DFT results

Crystal & Space group & System & Functional & Remark & Result & lab value \\
\hline
In2GaAlN4 & P3m1 & - & PBEsol & - & length of lattice vector a 3.335 Å; lattice constant c 10.93 Å; mass per unit volume 6.034 g/cc; mean NN distance 1.993 Å; shortest In–neighbor distance in the first coordination shell 2.098 Å; maximum distance from In to its first-shell neighbors 2.175 Å & - \\
TiSrO$_3$ & Pm$\bar{3}$m, cubic & on the lattice of SrZrO3 & PBE & - & Poisson's ratio ν$_H$ in the Hill approximation 0.160; aggregate compressional wave velocity V$_P$ 6.083 km s⁻¹; v$_t$ (polycrystal) 3.870 km s⁻¹; Debye temperature from elastic wave velocities 518.8 K & TiSrO3 (perovskite, Pm-3m): longitudinal speed of sound 8.03 km/s (isotropic aggregate); unstrained TiSrO3 (I4/mcm): Debye temperature 495 K (single crystal, calorimetric, relaxation calorimetry); unstrained TiSrO3 (perovskite, Pm-3m): Poisson's ratio 0.226 (298 K, Hill average of single-crystal elastic constants, ultrasonic pulse); unstrained TiSrO3 (perovskite, cubic, Pm-3m): transverse speed of sound 4.778 km/s (298 K, Hill average of single-crystal constants, ultrasonic pulse) \\
ReMgSr$_2$O$_6$ & Fm$\bar{3}$m, cubic & +2.4% shear strain between [001] and [110] & PBE & - & net magnetization 0.10 Bohr magnetons per atom & - \\
c-BP & - & - & GW (G0W0 from LDA) & - & theoretical minimum direct band gap 4.259 eV & BP (F-43m): smallest direct gap 4.25 eV (film, photo- and electroreflectance) \\
Pd & - & - & LAK & - & volume 16.3 A^3/atom & volume 14.71 Å³/atom (diffraction) \\
AlGa$_2$BN$_4$ & Pm, monoclinic & - & PBE & - & length of lattice vector a 4.917 Å; lattice parameter b 3.045 Å; lattice constant c 5.304 Å; mass per unit volume 4.878 g/cc; mean NN distance 1.754 Å; β (conventional cell) 90.63 ° & - \\
ZrO$_2$ & P4$_2$/nmc, tetragonal & +1% uniaxial strain along [001], other dimensions held & LAK & doubtful & hole effective mass (harmonic mean over directions) 1.367 m₀ & - \\
Cd3SeTe2 & P3m1 & P3m1 order with 17% unlike pairs & LDA & - & volume 30.6 A^3/atom & - \\
PtCu3 & Pm-3m & - & rev-vdW-DF2 & - & volume 12.9 A^3/atom & - \\
Mo$_2$W$_2$SSe$_7$ & P3m1, trigonal & -2.4% biaxial strain in the (0001) plane, other dimensions held & PBE+D3(BJ) & - & theoretical energy band gap 0.58 eV & - \\
InRbS$_2$ & I$\bar{4}$2d, tetragonal & at 3 GPa & MACE-MPA-0 (machine-learned potential) & - & volume 28.4 A^3/atom & InRbS2 (C2/c) at ambient pressure: volume 29.33 Å³/atom (diffraction) \\
In$_3$Sc$_4$YN$_8$ & Pm, monoclinic & - & revPBE & - & theoretical energy band gap 1.21 eV & - \\
InAlN2 & P3m1 & - & PBE & - & polycrystalline shear modulus in the Voigt-Reuss-Hill approximation 71.96 GPa; Young's modulus (Voigt–Reuss–Hill average) 186.2 GPa; C11 248.4 GPa; C12 98.72 GPa; C13 90.85 GPa & - \\
TiHgNSb & P3m1, trigonal & - & PET-MAD-S 1.6 (machine-learned potential) & doubtful: it relaxed to a cell whose proportions differ from the given one's by over 8% & lowest zone-centre optic mode frequency (negative when imaginary) 33.90 cm^-1 & - \\
Al2Cu & Immm & - & PBE & - & average DOS within approximately ±0.2 eV of the Fermi level 0.356 states/eV per atom & - \\
ZnMnO$_3$ & R32, rhombohedral & - & r2SCAN & - & net magnetization 0.00 Bohr magnetons per atom & - \\
SnPbGe2Se4 & Pm & - & rVV10 & - & average electron effective mass 0.23 m₀ & - \\
ordered ZnSe$_{0.5}$Te$_{0.5}$ & R3m, rhombohedral & - & PBEsol & - & K$_0$ 56 GPa & - \\
rutile SnO$_2$ & - & - & optB88-vdW & without LO-TO splitting & highest phonon wavenumber at q = 0 (without LO–TO splitting) 715 cm^-1 & highest zone-centre phonon 776 cm⁻¹ (rutile, single crystal, B2g, Raman) \\
HfZrO4 & P-4m2 & +3% uniaxial strain along [001] & r2SCAN & - & hole effective mass (harmonic mean over directions) 1.349 m₀ & - \\
Li2NbBiO6 & R-3 & +2.25% biaxial strain in the (0001) plane & SCAN & doubtful & hole effective mass (harmonic mean over directions) 2.228 m₀ & - \\
tetragonal TiBaO$_3$ & - & - & PET-OMAD-S (machine-learned potential) & without LO-TO splitting & highest phonon wavenumber at q = 0 (without LO–TO splitting) 521 cm^-1 & highest zone-centre phonon 519 cm⁻¹ (polycrystal, Raman) \\
Hg$_2$PI & P3m1, trigonal & - & SevenNet-0 (machine-learned potential) & without LO-TO splitting & highest phonon wavenumber at q = 0 (without LO–TO splitting) 138 cm^-1 & - \\
hcp Ag & P6$_3$/mmc, hexagonal & +1.5% biaxial strain in the (0001) plane & PBE & - & volume 18.2 A^3/atom & unstrained Ag (P63/mmc): volume 17.81 Å³/atom (diffraction) \\
VNbCB & R3m & +3% uniaxial strain along [0001] & r2SCAN+rVV10 & - & average DOS within approximately ±0.2 eV of the Fermi level 0.468 states/eV per atom; average electron speed at the Fermi level 3.876 10⁵ m/s; strain-induced change in total energy 10.75 meV/atom; axial stress under uniaxial loading (tensile positive) 11.01 GPa & - \\
MnP & Pnma, orthorhombic & - & PBE & - & average DOS within approximately ±0.2 eV of the Fermi level 1.046 states/eV per atom & - \\
Ti7NiSi8 & Cm & -3% biaxial strain in the (001) plane & SevenNet-l3i5 (machine-learned potential) & - & volume 14.4 A^3/atom & - \\
BN & F$\bar{4}$3m, cubic & -2.4% biaxial strain in the (001) plane & r2SCAN & - & volume 5.7 A^3/atom & unstrained BN (F-43m): volume 5.91 Å³/atom (diffraction) \\
ordered Ta$_{1.5}$Nb$_{0.5}$O$_5$ & Pm, monoclinic & -3.6% biaxial strain in the (001) plane & PBEsol & - & volume 13.3 A^3/atom & - \\
Si-XII & - & -1% biaxial strain in the (0001) plane & PBEsol & - & strain-induced change in total energy 2.127 meV/atom; average in-plane normal stress (+ tensile, − compressive) -1.937 GPa & - \\
Zr$_2$Hf$_2$C$_3$As & R$\bar{3}$m, rhombohedral & - & PBEsol & - & formation energy per atom -1.00 eV per atom & - \\
Ba$_2$Cs$_2$Cl$_3$I$_3$ & Pmmm, orthorhombic & on the lattice of Cs2Pb2Cl3I3 & HSE06@PBE & - & theoretical energy band gap 4.63 eV & - \\